First-principles data

According to r2SCAN, Zn₂RhO₄ [#74] has a bulk modulus B_0 of 176 GPa. Experiment gives AlSb (F-43m) a bulk modulus of 59.2 GPa. At the r2SCAN level, aluminum antimonide shows a bulk modulus B_0 of 56 GPa. Experiment gives PbTiO3 (tetragonal perovskite, P4mm) a bulk modulus of 88 GPa (single crystal, Brillouin light scattering). According to r2SCAN, PbTiO3 [Pbcm] has a bulk modulus B_0 of 37 GPa. At the r²SCAN+U level, BaV₆O₁₆ [#2] shows a bulk modulus B_0 of 40 GPa. At the r²SCAN+U+rVV10 level, Ni₂O₂·H₂O [#2] shows a bulk modulus B_0 of 87 GPa. According to r2SCAN, Fe2GeO5 [C2/c] has a bulk modulus B_0 of 212 GPa. According to r2SCAN, BeB₂O₄ [#11] has a bulk modulus B_0 of 253 GPa. At the r2SCAN level, Fe₆Co₂Rh₃Ga [#10] shows a bulk modulus B_0 of 203 GPa. According to r2SCAN, Ga2Ti5N3 [R-3m] has a bulk modulus B_0 of 185 GPa. Measurements on Mn3Sn (hexagonal kagome, antiferromagnetic, P63/mmc) find a bulk modulus of 64.5 GPa (single crystal, 300 K, resonant ultrasound spectroscopy). At the r2SCAN level, Mn₃Sn [#221] shows a bulk modulus B_0 of 78 GPa. At the r²SCAN+rVV10 level, K₃BiTe₃ [#198] shows a bulk modulus B_0 of 13 GPa. According to r2SCAN, NbCoB [Pnma] has a bulk modulus B_0 of 272 GPa. According to r2SCAN, Hg₂ZnSe₂Br₂ [#5] has a bulk modulus B_0 of 18 GPa. According to r²SCAN+U, Fe3MoO6 [P-1] has a bulk modulus B_0 of 207 GPa. At the r2SCAN level, AlVN₂ [#194] shows a bulk modulus B_0 of 311 GPa. At the r2SCAN level, Sm₅Co₇BH₉ [#129] shows a bulk modulus B_0 of 94 GPa. As measured, As4O6 (Fd-3m) has a bulk modulus of 10.78 GPa (high-pressure XRD). At the r2SCAN level, arsenolite (arsenic(III) oxide) [#227] shows a bulk modulus B_0 of 9 GPa. According to r2SCAN, LiMn4Ru2Pt4Cu [P4/mmm] has a bulk modulus B_0 of 165 GPa. At the r2SCAN level, Ti4V3N8 [R-3m] shows a bulk modulus B_0 of 251 GPa. According to r²SCAN+rVV10, ScCoPdIn [#129] has a bulk modulus B_0 of 125 GPa. According to r²SCAN+rVV10, Ca2PbTe3 [P4/nmm] has a bulk modulus B_0 of 43 GPa. At the r2SCAN level, Th3Fe14Be [P-62m] shows a bulk modulus B_0 of 127 GPa. At the r2SCAN level, Ca₂SBr₂ [#166] shows a bulk modulus B_0 of 16 GPa. Experimentally, AlN (hexagonal, P63mc) has a bulk modulus of 207.9 GPa. According to r2SCAN, aluminum nitride [#194] has a bulk modulus B_0 of 264 GPa.